Computed values

NiRuSc2 in No. 123 by PET-OMat-S (machine-learned potential) (remark: without LO-TO splitting) -> highest Γ-point phonon frequency 300 cm-1
RhNbO4 in I41md by r2SCAN (remark: without LO-TO splitting) -> highest Γ-point phonon frequency 812 cm-1
Sr4Cd4SiGe3 in I4mm, on the lattice of Ca4Cd4SiGe3 by SevenNet-0 (machine-learned potential) (remark: without LO-TO splitting) -> highest Γ-point phonon frequency 224 cm-1
CoSi2 in No. 140, at a pressure of 4.5 GPa by HSE06 (remark: without LO-TO splitting) -> highest Γ-point phonon frequency 462 cm-1
HfZr3Ta4N4 in I4mm by r2SCAN (remark: without LO-TO splitting) -> highest Γ-point phonon frequency 581 cm-1
CdN6 in No. 5, uniaxial strain ∥ [100]: +1.2% by r2SCAN (remark: without LO-TO splitting) -> highest Γ-point phonon frequency 2186 cm-1
EuC2 in No. 139, (001)-plane biaxial strain: +3% by HSE12 (remark: without LO-TO splitting) -> highest Γ-point phonon frequency 1942 cm-1; vs expt.: unstrained EuC2 (C2/c): highest zone-centre phonon = 1837 cm⁻¹ (powder, Raman)
Al3Cr8B in No. 89, using the W8Al3B cell parameters by MACE-MPA-0 (machine-learned potential) (remark: without LO-TO splitting) -> highest Γ-point phonon frequency 434 cm-1
V2ScN3 in No. 71 by PBEsol (remark: without LO-TO splitting) -> highest Γ-point phonon frequency 639 cm-1
AlCuBr4 in No. 82 by LDA+U (remark: without LO-TO splitting) -> highest Γ-point phonon frequency 385 cm-1
SnAg2Mg in No. 123 by r2SCAN (remark: without LO-TO splitting) -> highest Γ-point phonon frequency 224 cm-1
PtTe2 in No. 164, uniaxial strain ∥ [11-20]: +0.5% by LDA (remark: without LO-TO splitting) -> highest Γ-point phonon frequency 172 cm-1